DFT results

PBEsol run on BaAl2O4 (P6322) (remark: doubtful) finished: hole effective mass (harmonic mean over directions) = 3.257 m0
SevenNet-0 (machine-learned potential) run on ordered CsZnSb0.5P0.5 (P-6m2) finished: heat of formation = -0.37 eV atom⁻¹
r2SCAN+rVV10 run on L21 UNi2In, under biaxial strain of +3.6% in the (001) plane finished: atomic volume = 17.1 Å^3/atom
PBEsol run on Ru8Co (I4/mmm) finished: density of states within about 0.2 eV of the Fermi energy = 1.683 states/eV per atom, spin polarization near EF = -12.42 %, highest spin magnetic moment among all atomic sites = 1.286 Bohr magnetons
GFN1-xTB (tight binding) run on V2N (P42/mnm) finished: atomic volume = 10.4 Å^3/atom
vdW-DF2 run on PSeCl (P21/m) finished: atomic volume = 25.7 Å^3/atom
r²SCAN run on TaPt6Ga (Amm2) finished: density of states within about 0.4 eV of the Fermi energy = 0.286 states/eV per atom, E − E(P4/mmm ordering) = 8.021 meV atom⁻¹
CHGNet 0.3.0 (machine-learned potential) run on Ti2VTe4 (P-1), under biaxial strain of +0.8% in the (001) plane finished: atomic volume = 24.3 Å^3/atom
SCAN run on GaBPAs (Pmm2) finished: average electron effective mass = 0.26 m0
r²SCAN run on Ag2GaBiGeO6 (C2) finished: average electron effective mass = 1.22 m0
LDA run on Mo10B4AsP (I422), +2% uniaxial strain along [100] finished: density of states within about 0.4 eV of the Fermi energy = 0.690 states/eV per atom
HSE06 run on W4S2Te3Se3 (Pm) finished: calculated min. direct gap = 1.543 eV
r2SCAN+D3(BJ) run on C6H3F3 (C2/c) finished: unit-cell edge length a = 8.130 angstrom, unit-cell edge length b = 10.76 angstrom, cell parameter along the c axis = 7.127 angstrom, volumetric mass density = 1.702 g/cm³, mean NN distance = 1.210 angstrom, conventional-cell β = 124.2 deg [expt.: a = 7.424, b = 11.59, c = 7.047 Å (single crystal, 233 K, single-crystal X-ray diffraction, on the paper's own axes)]
PBEsol run on ordered Cs0.5Rb0.5AuS0.5Se0.5 (Amm2) finished: hole effective mass (harmonic mean over directions) = 0.320 m0
PET-OMAD-S (machine-learned potential) run on RbAlP (C2/m), +1.6% uniaxial strain along [010] finished: atomic volume = 25.4 Å^3/atom
r2SCAN+rVV10 run on SrCdS2O8 (R-3), in the SrMgS2O8 lattice finished: average electron effective mass = 0.59 m0
PBEsol run on Hg4Cu3 (I4/mmm) finished: B0 = 91 GPa
r²SCAN run on Al4GaNP4 (Imm2), under uniaxial strain of +2% in the [001] direction finished: hole effective mass (harmonic mean over directions) = 0.433 m0, energy relative to the unstrained structure = 2.213 meV atom⁻¹, σ (uniaxial, tension positive) = 2.003 GPa
PBEsol run on Y2SeO6 (I-42m) finished: atomic volume = 13.3 Å^3/atom
LDA run on WN (Pnma) finished: density of states within about 0.2 eV of the Fermi energy = 0.415 states/eV per atom
PET-OMat-S (machine-learned potential) run on Ta2Zn3Al3 (Pmmm) finished: GH = 76.56 GPa, Hill-averaged Young's modulus = 191.2 GPa, Poisson's ratio from the Hill-averaged bulk and shear moduli = 0.249, isotropic aggregate VP = 5.164 km/s, isotropic aggregate VS = 2.987 km/s, Debye temperature ΘD from the average sound velocity = 396.3 K
SevenNet-0+D3(BJ) (machine-learned potential) run on Ga6AlP6As (R3m), at 4 GPa finished: atomic volume = 19.6 Å^3/atom
LDA run on Sc2Rh4Zn2B (I4/mmm) finished: calculated VBM–CBM gap = 0.00 eV
PET-OMAD-S (machine-learned potential) run on ordered Ga0.5Al0.375In0.125As0.75P0.25 (Cm) finished: lowest optical phonon frequency at Γ (imaginary shown as negative) = 43.65 1/cm